With EAM (force field), we obtain for ZrTiNi4 in Cmmm (remark: doubtful: it relaxed to a cell whose proportions differ from the given one's by over 8%) a bulk modulus of 138 GPa.
With PBEsol, we obtain for Y2SeSF2 in P2/m (1 + 1 superlattice) a calculated band gap of 2.37 eV.
With MS-B86bl, we obtain for FrKAgAuTe2 in P-3m1 (2 + 2 superlattice) a volume of 36.2 Å³/atom.
With PBEsol+DMFT, we obtain for Mn4Al2InGa in P4/mmm (2 + 2 superlattice) a largest lasting moment of a d shell in the paramagnet of 2.802 μB and a largest instantaneous moment of a d shell of 3.128 μB.
With PBEsol, we obtain for Fe6AlGa in Pmmn (2 + 2 superlattice) an energy of formation of -0.16 eV/atom.
Calculations on Ni4SnBiSb2 in Pmm2 (2 + 2 superlattice) with PBEsol yield a volume of 16.7 Å³/atom.
Calculations on Hf2FeIr in Fm-3m with LDA yield a calculated band gap of 0.00 eV.
Calculations on CuIn2AsS2 in I-4m2 with PET-OMat-S (machine-learned potential) yield a shear modulus (Hill average) of 24.40 GPa, a Young's modulus (Hill average) of 64.12 GPa, an elastic constant C11 of 101.6 GPa, an elastic constant C12 of 28.54 GPa, an elastic constant C13 of 46.71 GPa and an elastic constant C33 of 71.50 GPa.
With EV93, we obtain for Cr3Mo3Ge2 in R-3 (2 + 2 superlattice) a density of states within about 0.4 eV of the Fermi level of 0.680 states/eV per atom.
With PET-MAD-S 1.6 (machine-learned potential), we obtain for ZrNbAl in P4/nmm an elastic constant C11 of 107.0 GPa, an elastic constant C12 of 151.0 GPa, an elastic constant C13 of 67.01 GPa, an elastic constant C33 of 213.0 GPa, an elastic constant C44 of 42.95 GPa and a highest zone-centre vibration of the computed cell of 306.9 cm⁻¹.
With PBEsol, we obtain for MgCo2In in P4/mmm a calculated band gap of 0.00 eV.
With r²SCAN, we obtain for Ir3Sn in Pm-3m (remark: doubtful) a volume of 15.5 Å³/atom.
With HSE06, we obtain for Cd2Mg4S2Te3Se in Cm a density of 4.025 g/cm³, a mean distance to the nearest neighbour of 2.588 Å, a lattice constant a of 22.63 Å, a lattice constant b of 4.351 Å, a lattice constant c of 7.531 Å and a β of the conventional cell of 109.4 °.
With HSE06, we obtain for wurtzite InP in P63mc a calculated band gap of 1.54 eV. In the lab, InP (P63mc) shows a band gap of 1.42 eV (nanostructure, 300 K, photoluminescence).
With LDA, we obtain for TiPtNiCd in I-4m2 a density of states within about 0.4 eV of the Fermi level of 0.781 states/eV per atom.
Calculations on TaSeS in R3m (1 + 1 superlattice) with HSE06+D3(BJ) yield a density of states within about 0.4 eV of the Fermi level of 0.398 states/eV per atom.